Benchmark for PaAs2 (P4/nmm)

### Volume
| source | value | notes |
|---|---|---|
| lab | 21.33 Å³/atom | diffraction |
| r2SCAN+rVV10 | 21.6 Å³/atom | calculated |
| PBE | 21.91 Å³/atom | calculated |
| rev-vdW-DF2 | 21.69 Å³/atom | calculated |
| r2SCAN | 21.85 Å³/atom | calculated |
| PBEsol | 21.05 Å³/atom | calculated |